crystal; symmetry; system; functional; result; experimental value
ZnSnN2 (zinc tin nitride); P-6m2; +2% uniaxial strain along [1-100]; DFT (PBEsol); "lattice constant a 3.676 Å; lattice constant c 4.468 Å; density 6.840 g/cm³; mean distance to the nearest neighbour 2.104 Å; shortest distance from Zn to its first shell of neighbours 2.105 Å; longest distance from Zn to its first shell of neighbours 2.234 Å"; -
Cr3 Li2 Nb1 O8; Cc; -; PBE+U; "lattice constant a 5.951 Å; lattice constant b 10.34 Å; lattice constant c 9.646 Å; β of the conventional cell 90.00 °"; -
Au1 Pd1 Sn8; C222; -; DFT (PBEsol); "lattice constant a 6.454 Å; lattice constant b 11.49 Å; lattice constant c 6.487 Å; density 8.649 g/cm³; mean distance to the nearest neighbour 2.791 Å; shortest distance from Sn to its first shell of neighbours 2.779 Å"; -
Mn1 O10 Sr4 Ti2; I4/mmm; -; PBE+U; "lattice constant a 3.930 Å; lattice constant c 28.17 Å"; -
Ag5 Pd1 Sn2; Pmm2; -; DFT (PBE); "lattice constant a 4.779 Å; lattice constant b 5.966 Å; lattice constant c 5.265 Å; density 9.769 g/cm³; mean distance to the nearest neighbour 2.902 Å"; -
Ca1 F6 Na1 V1; P-31c; -; PBE+U; "lattice constant a 5.538 Å; lattice constant c 9.642 Å"; -
B4 Co3 Fe1 Y2; C222; -; DFT (PBEsol); "lattice constant a 5.016 Å; lattice constant b 9.182 Å; lattice constant c 5.016 Å; density 6.522 g/cm³; mean distance to the nearest neighbour 2.152 Å; shortest distance from B to its first shell of neighbours 1.965 Å"; -
Ba2In2O5; Ima2; -; r2SCAN meta-GGA; "lattice constant a 16.71 Å; lattice constant b 6.145 Å; lattice constant c 5.989 Å; density 6.311 g/cm³; mean distance to the nearest neighbour 2.218 Å"; a = 16.754, b = 6.105, c = 5.973 Å (diffraction, on the paper's own axes)